| crystal | symmetry | system | functional | remark | result | measured |
|---|---|---|---|---|---|---|
| TaMo | P4/nmm | - | PET-OMAD-S (machine-learned potential) | - | VRH shear modulus G 69.00 GPa; Young's modulus E in the Hill approximation 187.1 GPa; elastic stiffness coefficient c11 345.1 GPa; elastic stiffness coefficient c12 157.3 GPa; elastic stiffness coefficient c13 155.7 GPa; elastic stiffness coefficient c33 319.6 GPa | - |
| Al2Cu | P-3m1 | - | r2SCAN | - | atomic volume 14.3 Å3/atom | Al2Cu (I4/mcm): volume 14.96 Å³/atom (diffraction) |
| half-Heusler LiZnAs | - | - | r2SCAN | - | E_f -0.64 eV/atom | - |
| B2AlSb3 | I-4m2 | - | PBE+D3(BJ) | - | calculated direct band gap 0.244 eV | - |
| YAs | Fm-3m | at the lattice parameters of ScAs | r2SCAN | - | bulk resistivity at room temperature 12.7 μΩ·cm | - |
| MoCoAgCu | F-43m | - | PBEsol | without LO-TO splitting | highest-frequency Γ mode without LO–TO splitting 222 1/cm | - |
| half-Heusler ScNiSb | F-43m | - | PBEsol | - | Poisson's ratio (Hill) 0.239; polycrystalline longitudinal sound velocity 5.576 km/s; polycrystalline shear wave velocity 3.267 km/s; elastic Debye temperature θ_D 408.9 K | - |
| antiperovskite MgCNi3 | - | - | r2SCAN | - | DOS within ~0.2 eV of E_F 0.841 states/eV per atom; orientationally averaged unscreened plasma frequency 3.486 eV; direction-averaged ρλ 10.86 10⁻¹⁶ Ω m² | plasma energy 2.11 eV (polycrystal, 300 K, Drude-Lorentz fit to infrared conductivity) |